formula & symmetry & system & functional & result & measured \\
\hline
LiNbO3-type ZnSnO3 & R3c & +0.75% uniaxial strain along [0001] & DFT-PBEsol & minimum optical phonon frequency ω_min at the Γ point (imaginary modes negative) 107.2 1/cm & - \\
In₄As₃Sb & R3m & -1.5% biaxial strain in the (0001) plane, other dimensions held & PET-OMAD-S (machine-learned potential) & minimum optical phonon frequency ω_min at the Γ point (imaginary modes negative) 28.36 1/cm & - \\
Sr₂PbO₄ (strontium lead oxide) & P2₁/m & - & DFT-r2SCAN & minimum optical phonon frequency ω_min at the Γ point (imaginary modes negative) -101.1 1/cm; average electronic part of the relative permittivity 3.543; orientationally averaged refractive index in the long-wavelength limit 1.882 & - \\
Cs₂H₂FCl₃ & Fmm2 & -2.4% uniaxial strain along [100] & DFT-r2SCAN & minimum optical phonon frequency ω_min at the Γ point (imaginary modes negative) 24.32 1/cm; average electronic part of the relative permittivity 2.314; orientationally averaged refractive index in the long-wavelength limit 1.521 & - \\
A15 AuTa₃ & - & +0.5% uniaxial strain along [001] & HSE12s & minimum optical phonon frequency ω_min at the Γ point (imaginary modes negative) 78.87 1/cm & - \\
Cu₆Ga₂N (copper gallium nitride) & Fm3̄m & - & DFT (LDA) & minimum optical phonon frequency ω_min at the Γ point (imaginary modes negative) 81.55 1/cm & - \\
GeHgSe₂ & R3m & - & rVV10 & minimum optical phonon frequency ω_min at the Γ point (imaginary modes negative) 27.24 1/cm & - \\
ZnSnTe₂ (zinc tin telluride) & R3̄m & - & PET-OMAD-S (machine-learned potential) & minimum optical phonon frequency ω_min at the Γ point (imaginary modes negative) 23.39 1/cm & - \\
MgAuPd₂ intermetallic & P4/mmm & - & DFT-r2SCAN & minimum optical phonon frequency ω_min at the Γ point (imaginary modes negative) 103.5 1/cm & - \\
Fr₂SnCl₄ (francium tin chloride) & I4/mmm & - & DFT-r2SCAN & minimum optical phonon frequency ω_min at the Γ point (imaginary modes negative) -82.57 1/cm & - \\
GeSi₇ & Cm & - & DFT-PBEsol & minimum optical phonon frequency ω_min at the Γ point (imaginary modes negative) 90.74 1/cm & - \\
Sc₂SnSe₄ (scandium tin selenide) & Fd3̄m & - & DFT-r2SCAN & minimum optical phonon frequency ω_min at the Γ point (imaginary modes negative) 62.50 1/cm & - \\
AlGa₄AsSb₄ & R3m & - & DFT-PBEsol & minimum optical phonon frequency ω_min at the Γ point (imaginary modes negative) 33.19 1/cm & - \\
LiBaInSb₂ (lithium barium indium antimonide) & I4̄m2 & - & PET-OMat-S (machine-learned potential) & minimum optical phonon frequency ω_min at the Γ point (imaginary modes negative) 52.39 1/cm & - \\
PbSnO3 & Cmcm & - & HISS & minimum optical phonon frequency ω_min at the Γ point (imaginary modes negative) 52.09 1/cm & - \\
CsCl-type AlRh & - & +2% uniaxial strain along [110] & DFT-HSE06 & minimum optical phonon frequency ω_min at the Γ point (imaginary modes negative) 258.4 1/cm & - \\
BaCa3O4 & P4/mmm & - & DFT-PBEsol & minimum optical phonon frequency ω_min at the Γ point (imaginary modes negative) -222.5 1/cm; average electronic part of the relative permittivity 3.988; orientationally averaged refractive index in the long-wavelength limit 1.997 & - \\
SrNi₂As₂ (strontium nickel arsenide) & I4/mmm & +1.5% biaxial strain in the (100) plane & MACE-MPA-0 (machine-learned potential) & minimum optical phonon frequency ω_min at the Γ point (imaginary modes negative) -37.60 1/cm & - \\
SbF₃ & Ama2 & at 0.5 GPa & r2SCAN+D3(BJ) & minimum optical phonon frequency ω_min at the Γ point (imaginary modes negative) 63.21 1/cm & - \\
open-framework Si (Si24) & Cmcm & +1.6% uniaxial strain along [010] & DFT (LDA) & minimum optical phonon frequency ω_min at the Γ point (imaginary modes negative) 55.36 1/cm & - \\
hexagonal MoTe₂ & - & at 3 GPa & rev-vdW-DF2 & minimum optical phonon frequency ω_min at the Γ point (imaginary modes negative) 34.10 1/cm; isotropic average of the lattice thermal conductivity tensor at 300 K 16.30 W m⁻¹ K⁻¹; phonon thermal conductivity perpendicular to the c-axis at 300 K 21.62 W m⁻¹ K⁻¹; c-axis lattice thermal conductivity at 300 K 5.682 W m⁻¹ K⁻¹; average lattice thermal conductivity of the isotopically pure crystal at 300 K 17.44 W m⁻¹ K⁻¹ & MoTe2 (P63/mmc) at ambient pressure: thermal conductivity = 19 W/(m K) (single crystal, in the basal plane, 300 K, beam-offset TDTR), thermal conductivity = 2.5 W/(m K) (single crystal, along c, 300 K, TDTR) \\
TaAlPt₃ intermetallic & Cmcm & on the lattice of TaAlRu3 & DFT-r2SCAN & minimum optical phonon frequency ω_min at the Γ point (imaginary modes negative) 26.59 1/cm & - \\
K₂PbHfTe₄ (potassium lead hafnium telluride) & P2/m & at 1 GPa & DFT-HSE06 & minimum optical phonon frequency ω_min at the Γ point (imaginary modes negative) 37.83 1/cm & - \\
B₃N₂P & I4̄m2 & - & PET-MAD-S 1.6 (machine-learned potential) & minimum optical phonon frequency ω_min at the Γ point (imaginary modes negative) 377.5 1/cm; isotropic average of the lattice thermal conductivity tensor at 300 K 165.0 W m⁻¹ K⁻¹; phonon thermal conductivity perpendicular to the c-axis at 300 K 192.6 W m⁻¹ K⁻¹; average lattice thermal conductivity of the isotopically pure crystal at 300 K 180.3 W m⁻¹ K⁻¹ & - \\
BaIn2AgZn & I4mm & - & DFT-r2SCAN & minimum optical phonon frequency ω_min at the Γ point (imaginary modes negative) 71.15 1/cm & - \\
TaTe₄ (tantalum telluride) & P4/mcc & - & DFT-r2SCAN & minimum optical phonon frequency ω_min at the Γ point (imaginary modes negative) 56.78 1/cm & - \\
Rh₂ZnAl intermetallic & Fm3̄m & -1% uniaxial strain along [001] & HISS & minimum optical phonon frequency ω_min at the Γ point (imaginary modes negative) 218.8 1/cm & - \\
ScLuS₂BrCl & Pmm2 & - & r2SCAN+D3(BJ) & minimum optical phonon frequency ω_min at the Γ point (imaginary modes negative) 60.86 1/cm & - \\
CdZn₃O₂S₂ & C2 & +2% biaxial strain in the (001) plane & DFT-r2SCAN & minimum optical phonon frequency ω_min at the Γ point (imaginary modes negative) 80.39 1/cm; average electronic part of the relative permittivity 5.418; orientationally averaged refractive index in the long-wavelength limit 2.328 & - \\
ScLiS₂ (scandium lithium sulfide) & P3m1 & - & DFT-HSE06 & minimum optical phonon frequency ω_min at the Γ point (imaginary modes negative) 166.7 1/cm & - \\
Au2CdSiSe4 & I-42m & - & DFT-r2SCAN & minimum optical phonon frequency ω_min at the Γ point (imaginary modes negative) -33.47 1/cm & - \\
GaIn₃AsPSb₂ & Cm & -1.5% biaxial strain in the (001) plane & PET-OMAD-S (machine-learned potential) & minimum optical phonon frequency ω_min at the Γ point (imaginary modes negative) 32.11 1/cm & - \\